Calculated properties

* titanium palladium silicide TiPdSi in F-43m, no. 216: PBE+SOC B0 145 GPa
* intermetallic WAg in Cmmm, no. 65: DFT-LDA theoretical electronic band gap 0.00 eV
* ordered Ge0.125Si0.875 in Pm, no. 6, under uniaxial strain of -1.2% in the [001] direction: GGA-PBEsol strain energy per atom 1.487 meV per atom, applied uniaxial stress (σ > 0 for tension) -1.917 GPa
* SnSiO4 in P2, -1.6% biaxial strain in the (100) plane: GGA-PBEsol theoretical electronic band gap 2.21 eV
* yttrium manganese carbide Y3Mn8C6 in Fmmm, no. 69: GGA-PBE highest spin moment of any atom 1.640 μB
* intermetallic LaNi4Au in P-6m2, no. 187, fixed LaNi4Cu cell: r²SCAN net magnetization 0.18 μB per atom
* lanthanum indium aluminum antimonide La2InAl2Sb in Imm2, no. 44: GGA-PBE atomic volume 27.3 Å3/atom
* ditantalum pentoxide in Cmmm, no. 65: mBJ (remark: doubtful) electron effective mass 0.54 m0
* Li2SrSiO4 in P3121: PET-OMat-S+D3(BJ) (machine-learned potential) atomic volume 11.3 Å3/atom
* CdZnS2 in P3m1, on the lattice of CdZnSe2: Stillinger-Weber (force field) Hill-averaged shear modulus GH 36.32 GPa, Hill-averaged Young's modulus 88.37 GPa, elastic constant C11 106.2 GPa, elastic constant C12 29.90 GPa, elastic constant C13 22.88 GPa, elastic constant C33 104.2 GPa
* ScInSiS in P3m1, no. 156: r2SCAN+rVV10 formation energy per atom -0.76 eV per atom
* CsKTe in F-43m: LDA+SOC theoretical electronic band gap 1.55 eV
* intermetallic Nb13Mn8Al9 in R3m, no. 160: GGA-PBE atomic volume 15.4 Å3/atom
* elemental bismuth in P6_3/mmc, no. 194: GGA-PBE atomic volume 31.6 Å3/atom [experiment: Bi (R-3m): volume 35.38 Å³/atom (diffraction)]
* alpha-bismuth iron oxide, at 3 gigapascals: GGA-PBE a-axis length 5.584 Å, c-axis length 13.78 Å, density 8.378 g/cm^3, average nearest-neighbor distance 2.023 Å [experiment: BiFeO3 (R3c) at ambient pressure: density 8.39 g/cm³ (polycrystal, X-ray); BiFeO3 (rhombohedral perovskite, R3c) at ambient pressure: a = 5.574, c = 13.858 Å (powder, calcined at 860 C, multiphase sample, XRD Rietveld)]
* HfGeTe4 in Cmc21, -0.75% biaxial strain in the (010) plane: rev-vdW-DF2 strain energy per atom 0.853 meV per atom, mean biaxial stress (tension positive) -0.609 GPa
* strontium zirconium tin oxide Sr2ZrSnO6 in P4/m, no. 83, ε_biax = +1% in the (110) plane, all other strains zero: PET-OMat-S (machine-learned potential) strain energy per atom 3.091 meV per atom, mean biaxial stress (tension positive) 3.448 GPa
* magnesium manganese tungsten oxide MgMnW2O8 in C2/m, no. 12: r²SCAN net magnetization 0.42 μB per atom
* ordered Hf0.5Zr0.5N in P-6m2, no. 187: PET-OMAD-S (machine-learned potential) lowest optical phonon frequency at Γ (imaginary shown as negative) 150.8 cm^-1
* HfSTe, free-standing 2D crystal: GGA-PBE WF 4.58 eV
* TiMnGa2 in Cmmm: AM05 net magnetization 0.55 μB per atom
* PbGe2WO8 in Cmm2, no. 35: MACE-MPA-0 (machine-learned potential) lowest optical phonon frequency at Γ (imaginary shown as negative) 64.97 cm^-1
* NaCl-type sodium iodide: GW (G0W0@PBE) theoretical lowest direct bandgap 5.653 eV [experiment: band gap 5.9 eV]
* ruthenium nickel silicide RuNiSi4 in R-3m, no. 166: MACE-MPA-0 (machine-learned potential) lowest optical phonon frequency at Γ (imaginary shown as negative) 59.27 cm^-1
* alpha-titanium in P6_3/mmc, no. 194, under uniaxial strain of +1.5% in the [1-100] direction: DFT-LDA (remark: without LO-TO splitting) top zone-centre optical mode 202 cm^-1
* NbOS, free-standing 2D crystal, in-plane strain: +2.4%, biaxial: GGA-PBE theoretical electronic band gap 0.00 eV
* YScV2Si4S4 in I4mm, no. 107: PET-MAD-S 1.6 (machine-learned potential) atomic volume 16.1 Å3/atom
* ZrTi in Pm-3m, on the lattice of ZrRh: DFT-LDA (remark: without LO-TO splitting) top zone-centre optical mode 237 cm^-1
* Si5CGe4 in Imm2, no. 44: MACE-MPA-0 (machine-learned potential) (remark: without LO-TO splitting) top zone-centre optical mode 518 cm^-1
* magnesium silicon nitride in P3m1, no. 156: PET-MAD-S 1.6 (machine-learned potential) lowest optical phonon frequency at Γ (imaginary shown as negative) 226.1 cm^-1
* orthorhombic perovskite barium metatitanate, ε_biax = +1.5% in the (001) plane, all other strains zero: GGA-PBEsol theoretical electronic band gap 2.38 eV [experiment: unstrained BaTiO3 (tetragonal perovskite): band gap 3.2 eV (approximate value)]
* NiAuSi2 in Pmn21: PET-OMat-S (machine-learned potential) (remark: without LO-TO splitting) top zone-centre optical mode 375 cm^-1